Calculated properties

Mg2MnZn3 (R-3m) | r²SCAN | cell volume per atom 16.3 Å³/atom
cobalt orthogermanate (Co2GeO4) (#227) | HSE06 | net spin moment 0.86 μB/atom
Re2Se3S (#2) | r²SCAN+rVV10 | computed Eg 1.29 eV
copper aluminum disulfide (CuAlS2) (#216) | r²SCAN | ρ 3.48 g/cm³ | ΔE vs. competing phases 130 meV per atom | atomization energy per atom 4.19 eV per atom [experiment: CuAlS2 (I-42d): density 3.45 g/cm³]
tin(II) telluride (SnTe) (#160) | r²SCAN+rVV10 | E_form -0.28 eV per atom [experiment: SnTe (NaCl structure (B1), Fm-3m): formation enthalpy -61.2 kJ/mol (298 K)]
MoTiN2 (#166) | PBE | cell volume per atom 9.8 Å³/atom
Ni2FeAl (Fm-3m) | PBEsol | net spin moment 0.80 μB/atom
SrSeO3 (P213) | HSE06 | computed Eg 6.14 eV
NbSnF7 (#11) | r²SCAN | ρ 4.61 g/cm³ | ΔE vs. competing phases -25 meV per atom | atomization energy per atom 4.81 eV per atom
Mg3O5H4 (#164) | vdW-DF-cx | E_form -1.94 eV per atom
Cu2ThSe4 (Cccm) | r²SCAN+rVV10 | net spin moment 0.00 μB/atom
strontium tantalum oxynitride (SrTaO2N) (#26) | r²SCANh | cell volume per atom 13.2 Å³/atom
Co2Na2S2Cl (#139) | r²SCAN+rVV10 | cell volume per atom 17.9 Å³/atom
barium titanium sulfide (BaTiS3) (#36) | r²SCAN+rVV10 | cell volume per atom 22.9 Å³/atom [experiment: BaTiS3 (P63/mmc): volume 22.92 Å³/atom (diffraction)]
PtCu3KO6 (#166) | r²SCAN (remark: the magnetic order is undecided) | net spin moment 0.18 μB/atom
PtRbCsAs2 (#87) | HSE06 | computed Eg 1.34 eV
FeNiF6 (#15) | r²SCAN+U | maximum local magnetic moment 4.01 Bohr magnetons | saturation magnetisation μ_0M_s 0.00 T | E(lowest non-FM order) − E(FM) -26.2 meV per magnetic atom
NiWO4 (P-421m) | r²SCAN+U | net spin moment 0.00 μB/atom
MoFeO4Cl (#129) | r²SCAN | maximum local magnetic moment 3.81 Bohr magnetons | saturation magnetisation μ_0M_s 0.00 T | E(lowest non-FM order) − E(FM) -27 meV per magnetic atom
CrRuF6 (R-3) | r²SCAN+U | E_form -2.44 eV per atom
Be6AsP3 (C2) | r²SCAN | ρ 2.72 g/cm³ | ΔE vs. competing phases -1 meV per atom | atomization energy per atom 3.87 eV per atom
SnPbCu7 (#129) | r²SCAN | ρ 9.15 g/cm³ | ΔE vs. competing phases 50 meV per atom | atomization energy per atom 3.65 eV per atom | total DOS at the Fermi energy 0.31 per eV per atom
MgSiTe3 (#12) | vdW-DF3-opt2 | cell volume per atom 33.5 Å³/atom
RuMnGdH6 (#216) | r²SCAN | maximum local magnetic moment 6.98 Bohr magnetons | saturation magnetisation μ_0M_s 0.43 T | absolute value of the spin polarization at EF 86 % | E(lowest non-FM order) − E(FM) -44 meV per magnetic atom